r2SCAN run on RbBS3 [No. 14] finished: mass density = 2.677 g/cm3, avg. NN distance rNN = 2.213 Å, a-axis length = 7.123 Å, lattice constant b = 11.92 Å, lattice constant c = 5.826 Å, lattice angle β of the conventional cell = 105.1 ° [experimental value: a = 7.082, b = 11.863, c = 5.794 Å (X-ray diffraction, on the paper's own axes)]
PBE run on wurtzite beryllia finished: relative permittivity εr (electronic contribution, averaged over directions) = 3.095, isotropically averaged refractive index n(λ → ∞) = 1.759, optical birefringence (extraordinary minus ordinary) = 0.018 [experimental value: electronic permittivity 3 (alpha, 300 K, approximate), refractive index 1.719 (hexagonal, 293 K), size of the birefringence 0.014 (single crystal)]
PBEsol run on vanadium dioxide(R), Vac_V[0] defect, 24-atom cell finished: average outward movement of the atoms coordinating the defect site = 0.119 Å, maximum host-atom displacement Δr_max = 0.291 Å
HSE06 run on MgCO3 (magnesium carbonate) [No. 62], (110)-oriented surface, 9.4 Å film finished: E_vac − E_VBM = 7.9 eV
PBE run on VSi2 (vanadium disilicide) [No. 70], (001)-oriented surface, 12.5 Å film finished: theoretical band-gap energy = 0.0 eV [experimental value: bulk VSi2 (P6222): band gap 0 eV (a metal, no gap)]
PBEsol run on Heusler Co2MnSi, Sn_Si defect, 1 in 8 (remark: doubtful: the average over energy may be far from the value at the Fermi level itself, and can even change the other way) finished: degree of spin polarisation around EF = 56.27 %
r2SCAN run on GaTe, neutral Ga-on-Te antisite in a sheet, 36-atom cell (remark: doubtful) finished: net spin magnetisation per cell = 1 μ_B
PBE run on rock-salt zinc(II) oxide(001) surface, 8.7 Å film finished: surface formation energy = 0.6 J/m2
r²SCAN+rVV10 run on MgCu2-type ZrV2, Zr_V[0] defect, 24-atom cell finished: N(E) within ~0.4 eV of EF = 1.683 states/eV per atom
PBEsol run on bcc iron(111) surface, 5.6 Å film finished: magnetization M = 2.4 μB per atom
HSE06 run on Al5P4As [No. 160] finished: theoretical band-gap energy = 2.0 eV
PET-OMat-S (machine-learned potential) run on Cs4CdPb3Br12 [No. 229] (remark: doubtful: the cell and its end members may not have kept one structure) finished: mixing energy relative to CsPbBr3 and CsCdBr3 in the Pm-3m structure = 2.253 meV per atom
PBE run on Li2Sb2SeS3 [No. 6] finished: highest Gamma-point phonon wavenumber of the calculated cell = 331.6 cm⁻¹
PBE+D3(BJ) run on WMoS2Se2 [Pm] (remark: doubtful) finished: average electron effective mass = 0.57 m_0
PBEsol run on ZrO2 (zirconium dioxide) [No. 62], (010)-oriented surface, 3.4 Å film finished: E_vac − E_VBM = 7.2 eV
PBE+D3(BJ) run on CdZn3S2Se2 [No. 156], V_Cd[0] defect, 32-atom cell (remark: doubtful) finished: net spin magnetisation per cell = 0.485 μ_B, maximum local spin moment = 0.155 μ_B
r2SCAN run on In3PAsSb(010) surface [No. 8], 6.6 Å film finished: conduction band minimum below the vacuum level = 4.4 eV
rev-vdW-DF2 run on ScGe2SbS5 [No. 156], sheet, 1 layer (remark: doubtful) finished: conduction band minimum below the vacuum level = 5.7 eV
optB88-vdW run on WMoSe2Te2 [No. 6] (remark: doubtful: the average over energy may be far from the value at the Fermi level itself, and can even change the other way) finished: N(E) within ~0.4 eV of EF = 0.305 states/eV per atom
LDA run on Fe2PtPd [No. 65] finished: N(E) within ~0.4 eV of EF = 0.788 states/eV per atom, degree of spin polarisation around EF = -44.91 %, maximum local spin moment = 2.815 μ_B
MACE-MPA-0 (machine-learned potential) run on Ta2Ag [No. 65], Ta_Ag[0] defect, 36-atom cell, Ag-rich finished: formation energy E_f = -1.1 eV
PBE run on zinc-blende gallium(III) arsenide(110) surface, 12.2 Å film finished: E_vac − E_VBM = 4.9 eV [experimental value: ionisation energy 5.5 eV (zinc blende, single crystal, (110) face, cleaved in UHV)]
PBE run on NbPt2 [Immm] finished: N(E) within ~0.2 eV of EF = 0.532 states/eV per atom, average Fermi velocity = 6.276 10⁵ m/s
HSE06@PBE run on Na2LiF3(10-10) surface [No. 164], 11.0 Å film finished: E_vac − E_VBM = 8.5 eV